Computed values

formula, space group, system, method, remark, highest phonon wavenumber at q = 0 (without LO–TO splitting) [cm-1], measured
rhombohedral Bi2S3, "R-3m, No. 166", "(0001) biaxial strain, ε = -0.75%", PET-MAD-S 1.6+D3(BJ) (machine-learned potential), without LO-TO splitting, 278, -
BaCaSn2O6, P4/mmm, -, rigid-ion Morse (force field), without LO-TO splitting, 800, -
trigonal HgS, "P3221, No. 154", -, PET-OMAD-S (machine-learned potential), without LO-TO splitting, 329, highest zone-centre phonon 342 cm⁻¹ (Raman and infrared spectroscopy)
BaMg2PAs, P4mm, -, PET-OMat-S+D3(BJ) (machine-learned potential), without LO-TO splitting, 379, -